Computed values

(110)-oriented cubic zirconium nitride surface, d_slab = 9.8 Å by PBEsol (remark: doubtful: it includes the strain energy of another functional's geometry) → E_surf 2.82 J/m²
2H-WS2 (P63/mmc) by rev-vdW-DF2 → directionally averaged hole effective mass (harmonic mean) 0.686 mₑ; vs experiment: WS2 (single layer, P63/mmc): hole mass 0.39 m_e (monolayer, film, 300 K, parabolic fit of ARPES bands)
rhombohedral antimony, neutral H_i center, 32 atoms/cell by vdW-DF → density of states within about 0.4 eV of the Fermi energy 0.251 states/eV per atom
hafnium zirconium nitride (HfZr2N3) (Immm), O_N center (site 1 of 2), 16.7% O doping by rSCAN → density of states within about 0.4 eV of the Fermi energy 0.335 states/eV per atom
(001)-oriented titanium dioxide surface (Pnma), d_slab = 18.1 Å by PBE (remark: doubtful: it includes the strain energy of another functional's geometry) → E_surf 0.64 J/m²; vs experiment: TiO2 (rutile, P42/mnm): mean surface energy 2.2 J/m² (surface enthalpy)
(10-10)-oriented L11 NiCu surface (R-3m), d_slab = 4.3 Å by LDA → density of states within about 0.2 eV of the Fermi energy 1.348 states/eV per atom
CoNiSi2 (Pmc21), (010) surface, 11.6 Å film by PBEsol → workfunction 4.19 eV
intermetallic Pd4Ni2Sn3 (Amm2) by TPSS (remark: doubtful: it includes the strain energy of another functional's geometry) → ΔEf -0.42 eV atom⁻¹
zirconium niobium carbide (ZrNbC2) (R-3m), neutral C_i center, supercell size: 28 atoms, reference: pure elements by LAK (remark: doubtful: it includes the strain energy of another functional's geometry) → formation energy E_f 4.53 eV
scandium zinc aluminum oxide (ScZnAlO4) (R3m), (11-20) facet, d_slab = 8.0 Å by HSEsol → electron affinity 2.23 eV
rock-salt PbSe (Fm-3m), (001) surface, 12.3 Å film by HSE06 → theoretical band gap Eg 1.35 eV; vs experiment: bulk PbSe (Fm-3m): band gap 0.28 eV (300 K)
magnesite (MgCO3) (R-3c), neutral O vacancy, 40-atom cell by PW91 → theoretical max. energy gap near EF 3.318 eV, theoretical E_LUMO − E_HOMO 3.318 eV
Ga2SeS (P-6m2), In substituting for Ga (next to 1 Ga and 3 Se), 1 in 16 by PBE+D3(BJ) → substitution energy E_sub 0.38 eV
Al3 B1 Ga2 In3 N12 Sc3 (P3) by r2SCAN+D3(BJ)-ATM → electron effective mass 0.25 mₑ
zeta′-Au5Sn by PBE (remark: doubtful) → density of states within about 0.4 eV of the Fermi energy 0.258 states/eV per atom
intermetallic PdAuSn2 (P-3m1) by PBE → ΔEf -0.35 eV atom⁻¹